Simulation summary

compound & space group & system & method & remark & result & measured \\
\hline
γ-tellurium dioxide & No. 19 & - & DFT-r2SCAN & doubtful: two programs disagree under PBEsol & cell length a 4.433 angstrom & a = 4.343 Å (single crystal, 296 K, single-crystal X-ray diffraction, on the paper's own axes) \\
Sn2Na4Se3STe2 & No. 1 & - & DFT-PBEsol & without LO-TO splitting & highest phonon wavenumber at q = 0 (without LO–TO splitting) 359 cm^-1 & - \\
SnMnNa2Br6 & No. 146 & - & DFT-PBEsol & - & calculated band gap 1.37 eV & - \\
Au4Sr4AsP3 & No. 44 & - & DFT-PBEsol & - & shear modulus (VRH average) 23.02 GPa; Young's modulus E in the Hill approximation 59.15 GPa; highest Γ-point phonon frequency of the simulation cell 316.8 cm^-1; SrAuP–SrAuAs mixing energy (Cmc21 endmembers as reference) 0.912 meV/atom; ν (Hill average) 0.285; polycrystalline longitudinal sound velocity 3.199 km/s & - \\
NaYSTe & No. 65 & - & DFT-PBEsol & doubtful & average electronic part of the relative permittivity 7.718; direction-averaged n(0) 2.778 & - \\
FeVF6 & No. 148 & (0001) biaxial strain, ε = +1% & DFT-PBEsol & - & density of states within about 0.2 eV of the Fermi energy 0.594 states/eV per atom; spin polarisation of the electronic states near the Fermi level -100 %; maximum site-projected spin moment 3.763 Bohr magnetons; strain energy 0.057 meV/atom; ⟨σ_∥⟩ (tension positive) 0.174 GPa & - \\
ZnSr4 & No. 87 & - & HSEsol & - & V/N 43.9 Å^3/atom & - \\
K2SeCl4 & No. 139 & - & DFT-PBEsol & - & enthalpy of formation -1.31 eV per atom & - \\
chalcopyrite-type BeSiP2 & - & - & PET-OMAD-S (machine-learned potential) & - & enthalpy of formation -0.39 eV per atom & - \\
Bi4O4TeS & Cmmm & - & DFT-HSE06 & - & highest Γ-point phonon frequency of the simulation cell 477.9 cm^-1 & - \\
CdMn3Te4 & No. 215 & - & DFT-HSE06 & not the ground state & enthalpy of formation -0.69 eV per atom & - \\
Li2Ge & Cmcm & - & DFT-HSE06 & - & Θ_D (elastic) 361.9 K & - \\
Sn2Ir2LaCa & No. 99 & - & DFT-r2SCAN & - & V/N 24.1 Å^3/atom & - \\
magnesium sulphide (MgS) & No. 136 & (110) biaxial strain, ε = +1% & DFT (LDA) & - & calculated band gap 3.07 eV & - \\
NiMn2Cr & No. 123 & ε = +1.5% along [100], all other strain components zero & LAK & - & total magnetic moment per atom 2.66 μ_B/atom & - \\
Pd2NbTa & No. 99 & constrained to the TaVPd2 lattice & DFT-PBEsol & - & minimum optical phonon frequency ω_min at the Γ point (imaginary modes negative) 149.6 cm^-1 & - \\
Pb2In2KCs & No. 99 & - & DFT-HSE06 & - & enthalpy of formation -0.24 eV per atom & - \\
Al3P2Bi & No. 115 & constrained to the Al3P2Sb lattice & r2SCAN0 & - & calculated band gap 1.46 eV & - \\
rock-salt ZrC & Fm-3m & +2% uniaxial strain along [111], other dimensions held & rev-vdW-DF2 & - & minimum optical phonon frequency ω_min at the Γ point (imaginary modes negative) 406.3 cm^-1 & - \\
RhCuAl6 & Fm-3m & - & DFT-r2SCAN & - & V/N 14.5 Å^3/atom & - \\
GaCl2Br & No. 12 & 4.5 GPa & rVV10 & - & calculated band gap 3.10 eV & - \\
wurtzite boron arsenide & No. 186 & - & DFT-PBEsol & - & shear modulus (VRH average) 129.7 GPa; Young's modulus E in the Hill approximation 297.9 GPa; elastic tensor component C11 332.0 GPa; elastic tensor component C12 59.16 GPa; elastic tensor component C13 28.40 GPa; elastic tensor component C33 375.4 GPa & BAs (cubic, F-43m): shear modulus 128 GPa, Young's modulus 388 GPa (single crystal) \\
Cd2Sn2As2BiSb & No. 5 & ε = +2.4% along [100], all other strain components zero & DFT-r2SCAN & - & strain energy 3.968 meV/atom; σ (uniaxial, tension positive) 1.626 GPa & - \\
CdRu2Sc3 & No. 123 & - & DFT-PBEsol & - & enthalpy of formation -0.52 eV per atom & - \\
pyrite-type MgSe2 & Pa-3 & - & mTASK & - & calculated band gap 2.72 eV & - \\
Zr2TeS & No. 26 & - & DFT-PBEsol & - & bulk modulus B 89 GPa & - \\
YInO3 & Pnma & - & DFT-PBEsol & - & bulk modulus B 157 GPa & - \\
CdSc2S4 & P-42m & - & HSE03 & - & calculated lowest direct band-gap energy E_dir 3.243 eV; harmonic average of the effective mass of holes over crystal directions 1.615 m_0 & CdSc2S4 (spinel, Fd-3m): band gap 2.3 eV \\
ZnMgLi2Rb2Se4 & No. 21 & - & DFT-PBEsol & - & aggregate shear-wave velocity V_S 1.979 km/s; Θ_D (elastic) 225.0 K & - \\
Pd2CaAs2P2 & No. 71 & - & optB86b-vdW & doubtful: the cell and its end members may not have kept one structure & CaPd2P4–CaPd2As4 mixing energy (I4/mmm endmembers as reference) 32.62 meV/atom & - \\
ZnMgO2 & No. 115 & (001) biaxial strain, ε = -1.5% & DFT-PBEsol & - & V/N 11.8 Å^3/atom & - \\
AlMgSiN3 & No. 4 & - & DFT-HSE06 & - & minimum optical phonon frequency ω_min at the Γ point (imaginary modes negative) 245.2 cm^-1 & - \\